Computed values

Compound & Space group & Method & V/N [Å^3/atom] & expt. \\
\hline
NaI & #225 & DFT (PBEsol) & 32.8 & volume 33.90 Å³/atom (diffraction) \\